| Compound | Symmetry | System | lab value | Theory | Remark | Result |
|---|---|---|---|---|---|---|
| Mo2Se3Te | P-6m2, #187 | - | - | rVV10 | doubtful | m_e* 0.78 mₑ |
| NaPt2S3 | R-3m | on the lattice of NaPt2Se3 | - | DFT (LDA) | - | calculated band gap E_g 0.93 eV |
| RbCdCl3 (rubidium cadmium chloride) | P63/mmc, #194 | - | RbCdCl3 (Pnma): volume = 26.90 Å³/atom (diffraction) | DFT-PBEsol | - | volume 28.3 Å³ per atom |
| Ag2CdSnS4 | I-42m | - | - | LAK | - | calculated band gap E_g 0.95 eV |
| Co-Mn-Fe compound Co4Mn3Fe | Im-3m, #229 | - | - | PET-OMat-S (machine-learned potential) | - | formation energy per atom -0.06 eV atom⁻¹ |
| beryllium cadmium zinc sulfide BeCdZn2S4 | R3m, #160 | -1.5% biaxial strain in the (0001) plane | - | DFT-PBEsol | - | volume 18.8 Å³ per atom |
| SrCaMgPAs | Cmc21 | - | - | DD-PBE0 | - | calculated direct gap E_g,dir 2.097 eV |
| FeB-type manganese monoboride | - | +2% biaxial strain in the (100) plane | - | PET-OMat-S (machine-learned potential) | - | lowest zone-center optical phonon frequency (negative if imaginary) 221.8 1/cm |